formula & symmetry & system & functional & remark & result & lab value \\
\hline
WPtSrO$_6$ & P312 & - & GGA-PBEsol & - & θ$_D$ from elastic constants 316.5 K & - \\
wolframite-type WZnO$_4$ & - & Ca replacing Zn, 1 in 4 & GGA-PBEsol & - & theoretical largest gap near E$_F$ 3.170 eV; theoretical electronic gap between occupied and empty levels 3.170 eV & - \\
Mo$_2$W$_3$Ge$_2$Si$_8$ & C2/m & (110) slab, 7.8 Å film & PET-OMAD-S (machine-learned potential) & - & γ$_{surf}$ 2.52 J/m^2 & - \\
SnInAg & P2/m & neutral antisite In on the Sn sublattice, 24-atom cell & GGA-PBEsol & - & near-Fermi-level density of states (DOS, window half-width ≈ 0.4 eV) 0.363 states/eV per atom & - \\
FeNbGe & Pnma & (010) slab, 7.6 Å film & HSE12s & - & theoretical energy band gap 0.00 eV & - \\
Au2Ag7 & P-31m & - & HSE & - & theoretical energy band gap 0.00 eV & - \\
Ru$_3$Co$_2$Mn & Amm2 & - & SevenNet-l3i5 (machine-learned potential) & - & volume per atom 12.6 Å³ per atom & - \\
Sn$_3$Nb$_2$S$_6$Se$_4$ & Cm & - & rVV10 & - & volume per atom 24.6 Å³ per atom & - \\
SnTi$_4$SiN$_2$ & P$\bar{6}$m2 & neutral antisite Si on the Sn sublattice, 32-atom cell, from the pure elements & r²SCAN & - & energy of formation -0.37 eV & - \\
SnCo$_3$Ta$_2$ & - & (10$\bar{1}$0)-cut slab, about 13 Å thick (on the ordered crystal's own axes), with Ni for the outermost Co & HSE & - & theoretical energy band gap 0.00 eV & - \\
Hf6RuIn2 & P-62m & Zn substituting for In, 1 in 6 & MACE-MPA-0 (machine-learned potential) & - & substitution energy 0.11 eV & - \\
SrLaAg2Ge2 & P-3m1 & (11-20) surface, 9.1 Å film & EV93 & - & near-Fermi-level density of states (DOS, window half-width ≈ 0.2 eV) 0.675 states/eV per atom & - \\
Zn$_3$CdTe$_4$ & R3m & neutral Te monovacancy (site 1 of 4), 32-atom cell & DD-r2SCANH & - & theoretical largest gap near E$_F$ 1.879 eV; theoretical electronic gap between occupied and empty levels 1.879 eV & - \\
PtLaGe$_2$ & Cmcm & (001) slab, 4.4 Å film & rev-vdW-DF2 & - & work function φ 4.03 eV & - \\
RhSr$_2$ & Fm$\bar{3}$m & - & HISS & - & theoretical energy band gap 0.00 eV & - \\
AgLiSO$_4$ & I$\bar{4}$ & - & MS0 & doubtful: it includes the strain energy of another functional's geometry & heat of formation -1.49 eV atom⁻¹ & - \\
Ga$_3$ZnAu$_4$Y$_2$ & C222 & Pd replacing Au (site 2 of 3), 1 in 12 & optPBE-vdW & - & near-Fermi-level density of states (DOS, window half-width ≈ 0.4 eV) 0.495 states/eV per atom & - \\
TaAu5 & P4/mmm & - & PET-OMAD-S (machine-learned potential) & - & heat of formation -0.07 eV atom⁻¹ & - \\
Sr$_2$TeBr$_2$ & R$\bar{3}$m & - & rVV10 & - & heat of formation -2.14 eV atom⁻¹ & - \\
V6Ga2C & I4/mmm & - & DFT-LDA & doubtful: it includes the strain energy of another functional's geometry & heat of formation -0.30 eV atom⁻¹ & - \\
TiPt12In3 & P4/mmm & neutral Pt vacancy (site 3 of 5), 32-atom cell & r²SCAN & - & mean outward relaxation of the nearest neighbours around the defect -0.013 Å; maximum change in position of a host atom 0.030 Å & - \\
Pb$_2$SrTe$_3$ & P$\bar{3}$m1 & neutral Te monovacancy (next to 3 Pb and 3 Sr), 24-atom cell & HSE & - & theoretical largest gap near E$_F$ 0.921 eV; theoretical electronic gap between occupied and empty levels 0.921 eV & - \\
InZnAsSe & R3m & (11$\bar{2}$0) slab, 12.5 Å film & HISS & - & valence band maximum below the vacuum level 5.91 eV & - \\
ZrGeO$_4$ & I4$_1$/amd & - & GGA-PBEsol & - & volume per atom 11.7 Å³ per atom & ZrGeO4 (I41/a): volume 10.41 Å³/atom (diffraction) \\
Sn$_2$Pb$_4$S$_3$Te$_3$ & P3m1 & - & HSE & - & theoretical largest gap near E$_F$ 0.490 eV; theoretical electronic gap between occupied and empty levels 0.490 eV & - \\
SnInAu & P6$_3$mc & - & HISS & - & near-Fermi-level density of states (DOS, window half-width ≈ 0.4 eV) 0.351 states/eV per atom & - \\
Ca4Au3Sb & I4/mmm & neutral Sb vacancy, 32-atom cell & r2SCAN+D3(BJ)-ATM+SOC & - & near-Fermi-level density of states (DOS, window half-width ≈ 0.4 eV) 0.460 states/eV per atom & - \\
Ba$_2$SiSe$_5$ & Cm & - & HSE & - & theoretical largest gap near E$_F$ 1.852 eV; theoretical electronic gap between occupied and empty levels 1.852 eV & - \\
In$_4$Rh$_2$IrBa & R$\bar{3}$m & (10$\bar{1}$0) slab, 3.9 Å film & DFT-LDA & - & work function φ 3.77 eV & - \\
ScKSe$_2$ & R3m & (11$\bar{2}$0) slab, 13.8 Å film & GGA-PBEsol & - & theoretical direct band gap 1.421 eV & - \\
Mn$_2$Te$_3$ & P6$_3$/mcm & (10$\bar{1}$1) slab, 8.1 Å film & HLE17 & - & near-Fermi-level density of states (DOS, window half-width ≈ 0.2 eV) 0.614 states/eV per atom; spin polarisation in the vicinity of the Fermi level 21.89 %; highest spin moment of any atom 4.121 μB & - \\
PtS & P4$_2$/m & B replacing Pt (site 1 of 3), 1 in 16 & GGA-PBEsol & - & substitution energy 2.65 eV & - \\